First-principles data

As measured, Ti4NiBi2 (I4/mcm) has a = 10.554 Å (X-ray diffraction). When Ti4NiBi2 (I4/mcm, tetragonal) is calculated with DFT-PBE, the lattice constant a is 10.67 Å and the c-axis length is 4.801 Å. We ran DFT-PBEsol on ScInNb2O8 (P2) (+4.5% shear strain between [001] and [010]) and found that its electron effective mass m* is 1.83 m_0. In experiments on V2O3 (R-3c), the volume is 9.91 Å³/atom (diffraction). When corundum-type V2O3 (R-3c) (no spin) is calculated with DFT-PBE, the volume per atom is 9.6 Å3/atom. We ran DFT-PBE on TaNbO5 (Pm, monoclinic) (remark: doubtful) and found that its electron effective mass m* is 0.57 m_0. When Rb3CrBr6 (I4/mmm, tetragonal) (pressure: 2 GPa) is calculated with MACE-MPA-0 (machine-learned potential), the volume per atom is 37.3 Å3/atom. We ran DFT-PBEsol on HfTaC2 (P4/mmm) and found that its C13 is 108.6 GPa, its C33 is 702.2 GPa and its C44 is 191.3 GPa. We ran vdW-DF2 on Al4HfZrC5 (R3m) (+2.4% biaxial strain in the (0001) plane, other dimensions held) and found that its density of states within about 0.4 eV of the Fermi energy is 0.152 states/eV per atom. When ZrSeTe (R3m, rhombohedral) (keeping the MoSeTe lattice) is calculated with PBE+D3(BJ), the average nearest-neighbor distance is 2.705 Å and the mean distance between the zirconium site and the 6 closest atoms is 2.754 Å. We ran PBE+U on MnZnO2 (Pmc2_1, orthorhombic) (-3% (001) biaxial strain) and found that its total magnetic moment per atom is 1.25 Bohr magnetons per atom. When AlB2N3 (P6_3/mmc, hexagonal) (pressure: 1.5 GPa) is calculated with PBEsol+D3(BJ), the calculated bandgap energy is 2.14 eV. We ran MACE-MPA-0 (machine-learned potential) on SiGe (I-4m2, tetragonal) and found that its C44 is 57.90 GPa. We ran DFT-PBE on LiHgP (F-43m, cubic) and found that its lattice constant a is 6.160 Å, its D_calc is 6.778 g/cm³, its average nearest-neighbor distance is 2.667 Å, its smallest first-neighbour distance of mercury is 2.667 Å and its distance from Hg to its farthest first-shell neighbor is 2.667 Å.